Computed values

| Compound | Space group | Case | lab value | Theory | Remark | Result |
|---|---|---|---|---|---|---|
| BaRh2Sb | R-3m | - | - | r2SCAN+rVV10 | - | atomic volume 24.3 A^3/atom |
| ZrSn3SSe7 | P1 | Cl substituting for Se (site 1 of 7), 1 in 14 | - | r2SCAN+D3(BJ) | - | computed occupied-unoccupied gap 0.000 eV |
| B1 Cu1 S1 Se1 | Cc | (010) surface plane, 14.4 Å thick layer | - | HSE06 | - | computed minimum direct band gap 2.421 eV |
| Li1 Se2 Tl1 | I-42d | - | - | HSE06 | - | atomic volume 27.2 A^3/atom |
| F6 K1 Na1 Ti1 | P312 | - | - | HSE03 | - | computed widest band gap in the vicinity of the Fermi level 7.019 eV; computed occupied-unoccupied gap 7.019 eV |
| Al2 Ga1 In3 Sb6 | P2 | Hg substitutional on In (site 1 of 2), 1 of 6 replaced | - | r2SCAN+D3(BJ)-ATM | - | substitution energy E_sub 1.03 eV |
| Hg3 Se1 Te5 Zn3 | Pm | Au substitutional on Hg (site 3 of 3), 1 of 6 replaced | - | HSE06 | doubtful: it includes the strain energy of another functional's geometry | substitution energy E_sub 0.92 eV |
| tetragonal strontium titanium oxide | - | - | volume = 11.84 Å³/atom (diffraction) | mBEEF | - | atomic volume 12.0 A^3/atom |
| TiW2Mn | F-43m | - | - | PBEsol | - | atomic volume 14.2 A^3/atom |
| rocksalt indium(III) phosphide | - | Fe substitutional on In, doped with 25% iron | - | r2SCAN | - | DOS within ~0.4 eV of EF 0.493 states/eV per atom; spin polarization P close to the Fermi level -9.69 %; M_tot per cell 3.496 Bohr magnetons; highest spin moment of any atom 3.230 Bohr magnetons |
| Ge3 I2 S2 | C2/m | - | - | HSE06 | - | computed minimum direct band gap 1.379 eV; hole effective mass mh* harmonically averaged over directions 0.177 m0 |
| lutetium orthovanadate (LuVO4) | C2/c | Re substitutional on Lu, 1 of 4 replaced | - | r2SCAN | doubtful: two programs disagree under PBEsol | highest spin moment of any atom 1.585 Bohr magnetons |
| Au5Sb3 | Pmm2 | Pb substituting for Sb (site 1 of 3), 1 in 12 | - | HSE06 | doubtful | substitution energy E_sub 0.12 eV |
| ordered Mg0.2Cd0.8Se0.4Te0.6 | R3m | - | - | PBEsol | - | stiffness matrix element C13 30.36 GPa; stiffness matrix element C33 70.13 GPa; stiffness matrix element C44 11.63 GPa; ν (Hill average) 0.356; polycrystalline longitudinal sound velocity 3.401 km s⁻¹; isotropic aggregate VS 1.606 km s⁻¹ |
| CuBiO2 | C2/m | (010) surface, 3.6 Å film | - | r2SCAN+D3(BJ) | - | E_vac − E_CBM 2.86 eV |
| Sr2Cu2HfSe5 | C2/m | (010) surface, 8.0 Å film | - | HISS+SOC | - | computed VBM–CBM gap 2.53 eV |
| Cu5 Ni1 Pt2 | P-4m2 | - | - | PET-OMat-S (machine-learned potential) | - | formation energy -0.11 eV per atom |
| Ti2FePtSb2 | I-42d | (110) surface, 6.4 Å film | - | LDA | - | E_vac − E_CBM 4.25 eV |
| Ag1 Co2 Ni1 | I4/mmm | - | - | r2SCAN | - | atomic volume 12.4 A^3/atom |
| Ni1 Sb1 Sn1 | Pmn21 | Pd substitutional on Ni, 1 of 8 replaced | - | r2SCAN | - | cell length a 3.429 Å; unit-cell parameter b 5.644 Å; c-axis length 6.514 Å; mean distance between the dopant and its 6 nearest neighbours 2.673 Å; ΔV_atom/V_atom 1.014 % |
| lithium sulphide (Li2S) | P63/mmc | - | - | LDA | - | computed VBM–CBM gap 2.92 eV |
| CsLiCdO2 | P-1 | (010) surface, 22.5 Å film | - | PBEsol | - | E_vac − E_VBM 3.80 eV |
| Al2 As4 Ba2 Sr1 | C2/m | (010) surface plane, 4.2 Å thick layer | - | HSE12s | - | E_vac − E_CBM 1.95 eV |
| Se2 Y3 | R-3c | (10-11) surface plane, 5.7 Å thick layer | - | HSE06 | doubtful: it includes the strain energy of another functional's geometry | surface energy σ 0.77 J/m2 |
| Pb7 Pd1 Pt2 | Fmm2 | - | - | PET-OMAD-S (machine-learned potential) | - | bulk modulus K 69 GPa |
| Cu1 O6 Ta1 V1 | P1 | - | - | PBEsol | not the ground state; doubtful | highest spin moment of any atom 0.571 Bohr magnetons |
| Cu7 Y3 Zn2 | C2/m | neutral vacancy on the Cu sublattice (6-fold site), 36-atom supercell, referenced to the pure elements | - | PBEsol | - | E_form 1.66 eV |
| Ir5 Sc4 Ti1 | P4/mmm | Nb substitutional on Ti, 1 of 4 replaced | - | PBEsol | - | cell length a 3.083 Å; c-axis length 16.84 Å; mean distance between the dopant and its 8 nearest neighbours 2.698 Å; ΔV_atom/V_atom 0.441 % |
| Ag1 Au2 Ga1 Sc4 | R-3m | neutral Ga antisite on the Ag site, 32-atom supercell, referenced to the pure elements | - | HSE06 | doubtful: it includes the strain energy of another functional's geometry | E_form -0.72 eV |
| NbPd5Al | P4/mmm | Cu substituting for Pd (11-fold site), 1 in 20 | - | r2SCAN | - | cell length a 3.966 Å; c-axis length 6.897 Å; mean distance between the dopant and its 11 nearest neighbours 2.728 Å; ΔV_atom/V_atom -0.419 % |
| Ta1 V2 W3 | P4/mmm | neutral vacancy on the vanadium sublattice, 24-atom supercell, referenced to the pure elements | - | PBEsol | - | E_form 4.18 eV |
| ordered Hf0.6Ti0.4S2 | - | 2D sheet | - | PBEsol | - | E_vac − E_VBM 6.04 eV |